With LDA, we obtain for TlScO3 in Ibca, #73 (compare: mixture) a LDA-calculated energy gap of 1.14 eV.
With r²SCAN, we obtain for Ta8SeS in C2/m, #12 a density of 13.85 g cm⁻³, an E_compound − E_competing phases of 29 meV/atom, a cohesive energy (E_coh) of 7.27 eV per atom and a N(E_F) of 0.69 per eV per atom.
Calculations on silver at the cadmium position in cadmium silicon phosphide chalcopyrite with the study of a defect (r²SCAN+rVV10, against HSE06's band edges) yield an energy of formation of the defect with the Fermi energy at the gap centre, in the growth limit that favours it of 0.30 eV.
With r²SCAN, we obtain for Tb4WGa12 in Im-3m, #229 (remark: 4f moments left out) a total magnetic moment per atom of 0.00 μB/atom.
With r²SCAN, we obtain for the hydrogen interstitial in Pt3Cu4Be16Ge in P-43m, #215 an interstitial hydrogen binding energy of -1.35 eV, a ΔV_rel(H_i) of 4.5 Å^3 and a change in the cell's net magnetic moment due to a single hydrogen interstitial of 0.00 μ_B.
With r²SCAN, we obtain for Mg2TaN3 in C2/m a formation energy per atom of -1.32 eV per atom.
Calculations on CeTi14Sn4TcO40 in P-1, #2 with r²SCAN yield a total magnetic moment per atom of 0.00 μB/atom.
Calculations on Tl2V3O8 in P4bm, #100 with r²SCAN+U yield a bulk modulus K of 42 GPa.
With r²SCANh, we obtain for Ga32As7P24N in P-43m, #215 a computed energy band gap of 1.65 eV.
With r²SCAN, we obtain for In2AsP in I-42d, #122 a formation energy per atom of -0.38 eV per atom.
Calculations on KSrSiTe3 in Cmce, #64 with the study of doping limits (r²SCAN, against HSE06's band edges) yield an n-type doping limit below the conduction band minimum of 1.37 eV.
Calculations on the (101) surface of γ-TiCu in P4/nmm with r²SCAN yield a specific surface energy of 2.30 J m⁻².
Calculations on NaCa6GdF16 in Cm, #8 with r²SCAN (remark: the magnetic order is undecided) yield a maximum atomic magnetic moment μ_max of 6.75 μ_B.
With HSEsol, we obtain for Al31Bi2Sb15As16 in P1, #1 a formation energy per atom of -0.38 eV per atom.
With r²SCAN, we obtain for Na2Mg5Al4P8 in P1, #1 a density of 2.21 g cm⁻³, an E_compound − E_competing phases of 68 meV/atom and a cohesive energy (E_coh) of 3.47 eV per atom.
With r²SCAN, without spin-orbit coupling, over all directions, we obtain for rock-salt barium monoxide an electron effective mass m* of 0.51 m_0. Experiment gives BaO (phase not stated) an electron mass of 0.59 m_e (600 K, Hall mobility).
With r²SCAN+U, we obtain for Ni12FeO13 in I4/m, #87 a total magnetic moment per atom of 0.00 μB/atom.
Calculations on NaTaS2 in P63/mmc with r²SCAN yield a volume per atom of 18.1 Å3/atom.
With band alignment in G0W0 (on r²SCAN's bands), we obtain for the (100) surface of AlBO3 in C2/c an ionisation energy of the most stable surface (G₀W₀) of 8.88 eV and a G0W0 electron affinity of the most stable surface of -1.34 eV.
With r²SCAN, we obtain for B2 ZrCo in Pm-3m a formation energy per atom of -0.32 eV per atom. Experimentally, it has a formation enthalpy of -71.6 kJ/mol (298 K, direct synthesis calorimetry).
Calculations on Li16Zn8Al16Se37S2 in P1, #1 with HSE yield a computed energy band gap of 3.17 eV.
With r²SCAN+rVV10, we obtain for SmAgTe2 in P-42_1m, #113 a density of 6.99 g cm⁻³ and an E_compound − E_competing phases of 22 meV/atom.
With r²SCAN, we obtain for PrCoB4 in I4/mmm, #139 (remark: 4f moments left out; the magnetic order is undecided) a total magnetic moment per atom of 0.08 μB/atom.
With r²SCAN+U, we obtain for SrMn2O8 in Fddd, #70 a total magnetic moment per atom of 0.00 μB/atom.
With r²SCAN, we obtain for TlNb2O5 in Pnma, #62 a volume per atom of 15.3 Å3/atom.
Calculations on Co4Mn3CrS8 in P-4 with HSE yield a computed energy band gap of 1.42 eV.
With an optimally tuned hybrid (PBE-based, with a spin-orbit correction), we obtain for bismuth trioxide in P-42_1c, #114 a computed difference between the minimum direct gap and the fundamental gap with the optimally tuned hybrid functional of 0.00 eV.
Calculations on the (10-1) surface of (SF6)(F2) in C2/c with r²SCAN+rVV10 yield a specific surface energy of 0.10 J m⁻².
With HSE, we obtain for Cs2NaGdH2F4 in P-3m1, #164 a computed energy band gap of 3.86 eV.
Calculations on InSn2Se2Br in P2_1/m, #11 with r²SCAN+rVV10 yield a density of 5.81 g cm⁻³, an E_compound − E_competing phases of 42 meV/atom and a cohesive energy (E_coh) of 3.29 eV per atom.
Calculations on HfTa2C in R-3m, #166 with r²SCAN yield a density of 14.43 g cm⁻³, an E_compound − E_competing phases of 146 meV/atom, a cohesive energy (E_coh) of 7.89 eV per atom and a N(E_F) of 0.78 per eV per atom.
With GGA-PBEsol, we obtain for Ta7Nb2Cd3P6S6 in P-62m, #189 a total magnetic moment per atom of 0.00 μB/atom.